First-principles data

1. Bi2CaO4 (space group C2/c, monoclinic): hybrid DFT (HSE06) net magnetic moment 0.00 μB per atom
2. Na3PO3S (space group R3c, rhombohedral): DFT (r2SCAN) formation energy -2.07 eV per atom
3. Na2GeO3 (space group P31): DFT (r2SCAN) volume 13.9 Å³ per atom [measured: Na2GeO3 (Cmc21): volume = 13.83 Å³/atom (diffraction)]
4. In2CdSiP4 (space group I-4, tetragonal): hybrid DFT (HSE06) volume 23.4 Å³ per atom
5. Ga3ScO6 (space group P-1, triclinic): hybrid DFT (HSE06) computed band gap 4.51 eV
6. NiCo4MnYb3 (space group Imma, orthorhombic): DFT (r2SCAN) formation energy -0.09 eV per atom
7. Sr2La2Sc2O7S (space group Cmmm): DFT (r2SCAN) net magnetic moment 0.00 μB per atom
8. Al3CuO6 (space group R3, rhombohedral): DFT (r2SCAN) density 4.57 g/cm³, energy above competing phases 35 meV/atom, cohesive energy 5.77 eV/atom
9. Ni3Bi2S2 (space group C2/m): r2SCAN+rVV10 density 8.66 g/cm³, energy above competing phases -19 meV/atom, cohesive energy 4.05 eV/atom, states at Fermi level 0.29 per eV per atom [measured: Ni3Bi2S2 (parkerite, Pmc21): density = 8.4 g/cm³]
10. TiGaF7 (space group P3121, trigonal), Ag at an interstitial site: DFT (r2SCAN) (remark: may include the filling of a band) binding energy of one added Ag atom -1.07 eV
11. SnAl2CdAs4 (space group I-4, tetragonal): DFT (r2SCAN) bulk modulus 65 GPa
12. Bi6Zn2Te4Se2S5 (space group P-3m1): hybrid DFT (HSE06) computed band gap 1.03 eV
13. Ti4PdTe8(0 0 1) surface (space group C2/m, monoclinic): the study of adsorption in BEEF-vdW (on RPBE's structures) spread of the adsorption energy of Cl over BEEF-vdW's ensemble 0.15 eV
14. orthorhombic ScLaO3: hybrid DFT (HSE06) computed band gap 5.86 eV [measured: band gap = 6.0 eV (onset of optical conductivity)]
15. CdAg2SiSe2S2(1 0 0) surface (space group C2, monoclinic): DFT (r2SCAN) (remark: on (100), nearest to Ag and S) barrier to splitting gaseous H2 in r2SCAN 1.48 eV, energy of H2's fragments side by side in r2SCAN 1.38 eV, transition-state energy for splitting H2 in r2SCAN 1.48 eV
16. Ta3CsSi6N12 (space group P-62m, hexagonal): DFT (r2SCAN) shear modulus 52 GPa, Young's modulus 135 GPa
17. Ga2CoSc5(2 0 1) surface (space group Pbam, orthorhombic): DFT (r2SCAN) surface energy 1.31 J/m²
18. LiCsO (space group P21/c, monoclinic): optB86b-vdW formation energy -1.55 eV per atom
19. AlInO3 (space group C2/m, monoclinic): hybrid DFT (HSE06) computed least direct gap 4.45 eV
20. BeW4B4 (space group C2/m, monoclinic), H at an interstitial site: DFT (r2SCAN) (remark: in a cell of 27 atoms) binding energy of one added H atom -1.67 eV, volume that one added H atom takes up 2.6 Å³
21. Ru2Ba5O9I2 (space group P63/mmc, hexagonal): DFT (r2SCAN) density 5.28 g/cm³, energy above competing phases -39 meV/atom, cohesive energy 5.11 eV/atom
22. δ-VO5P: G₀W₀@r2SCAN least direct gap by G0W0 from r2SCAN 3.97 eV, excess of the least direct gap over the band gap by G0W0 from r2SCAN 0.00 eV
23. MoTiBC (space group Cmcm, orthorhombic), dilute-limit Cu incorporation: DFT (r2SCAN) heat of solution of Cu 1.92 eV, heat of solution of Cu at saturation 1.92 eV, change of volume by one atom of Cu 7.5 Å³, excess of the heat at saturation over that from the element 0.00 eV
24. SnCaF6 (space group P42/m, tetragonal): DFT (r2SCAN) electrons' distance to the next band at their edge 1.05 eV, holes' least distance to the next band, among the states near their edge 0.02 eV, hole mass in the lightest direction 1.92 mₑ, hole mass in the heaviest direction 14.37 mₑ, distance from the holes' edge to the other spin's 0.00 eV, holes' distance to the next band at their edge 0.08 eV
25. Re3Mo3InTe6Se2 (space group R3, rhombohedral): hybrid DFT (HSE06) computed least direct gap 1.14 eV, computed band gap with spin-orbit coupling 1.02 eV
26. MgSnTaS6 (space group P312), (0001) surface: DFT (r2SCAN) work function 6.84 eV
27. Y2LiSbO6 (space group P21/c, monoclinic), ion: Cu, by: interstitial, directions: 1: a search for hops corrected in HSE06 (with a learned potential, which alone relaxed some or all structures) migration barrier for interstitial Cu along the easiest path, by HSE06 1.53 eV
28. Zr6Tb6N11 (space group C2/m, monoclinic): r2SCAN, for its lowest face surface energy 1.33 J/m², work function 2.24 eV
29. Ti8Ge16O47Se (space group P1, triclinic): hybrid DFT (HSE06) density 4.19 g/cm³
30. K2AgP (space group Cmcm): r2SCAN+rVV10 volume 27.4 Å³ per atom [measured: volume = 28.14 Å³/atom (diffraction)]
31. PbGaPt4Y2(01-12) surface (space group P-3m1, trigonal): DFT (PBEsol) surface energy 1.18 J/m²
32. ordered Hg0.5Cd1.5Ta2O7 (space group Pmna, orthorhombic), neutral O-site vacancy: hybrid DFT (HSE06) change of the net moment by a vacancy 0.00 μB